Within HSE06@PBE, trigonal HfO8Si3 [P3m1, No. 156] is found to have a calculated direct band gap of 6.181 eV.

trigonal HgPb5S3Te3 [P3m1, No. 156] was studied in DFT-LDA (remark: doubtful: the gap is so narrow that the bands may be crossed or inverted), where its calculated direct band gap equals 0.709 eV.

Within HSEsol, chalcopyrite cadmium silicon phosphide (on the lattice of CdSiAs2) is found to have a calculated direct band gap of 1.876 eV. Measurements on unstrained CdSiP2 (chalcopyrite, I-42d) find a smallest direct gap of 2.75 eV (300 K, A, B, C transitions unresolved, electroreflectance).

orthorhombic tridymite (silicon dioxide) [C2221, No. 20] (+1% uniaxial strain along [100]) was studied in r2SCAN meta-GGA, where its calculated direct band gap equals 6.148 eV. In experiments on unstrained SiO2 (P42/mnm), the optical gap is 8.75 eV (single crystal, 290 K, optical absorption threshold).